DFT-HSE06 gives SnFeTaLi (F-43m) a calculated band gap of 1.52 eV.

r2SCANh gives LiNbO3-type ZnGeO3 (R3c) a calculated band gap of 3.34 eV.

PBEsol+DMFT gives TiZrLa2Ge2 (P-4m2) a calculated band gap of 0.00 eV.

r2SCAN0 gives KTlS (Pnma) a calculated band gap of 2.83 eV.

r2SCAN0 gives Cd3Mg3SeSTe4 (Cm) (1/1 superlattice) a calculated band gap of 2.88 eV.

DFT-HSE06 gives SnCa6GeO2 (P4/mmm) (1/1 superlattice) a calculated band gap of 0.47 eV.

optB86b-vdW+SOC predicts that WNi2Fe (P4/mmm) has a calculated band gap of 0.00 eV.

HSE12 predicts that InMg2Rh3 (P4/mmm) has a calculated band gap of 0.00 eV.

PBEsol+DMFT gives CuCaBaLiO4 (Pmmm) (1/1 superlattice) a calculated band gap of 1.56 eV.

vdW-DF-cx predicts that YGe2 (C2/m) has a calculated band gap of 0.00 eV. Experiment gives YGe2 (phase not stated) a band gap of 0 eV (a metal, no gap).

LAK gives K2FeRuO6 (Fm-3m) (1 + 1 superlattice) (remark: doubtful) a calculated band gap of 0.00 eV.

DFT-PBEsol predicts that Zr2ZnN (Cmcm) has a calculated band gap of 0.00 eV.

OFR2 predicts that Ti4Sn2CP (P-6m2) (2 + 2 superlattice) has a calculated band gap of 0.00 eV.

DFT-PBEsol predicts that zinc-blende boron arsenide has a calculated band gap of 1.08 eV. When it is measured, the band gap is 1.83 eV (zincblende, single crystal, UV-Vis transmission).

DFT-HSE06 predicts that Sc3Ru2Fe (P4/mmm) has a calculated band gap of 0.00 eV.

DFT-HSE06 predicts that MoP (P-6m2) has a calculated band gap of 0.00 eV. As measured, MoP (P-6m2) has a band gap of 0 eV (a metal, no gap).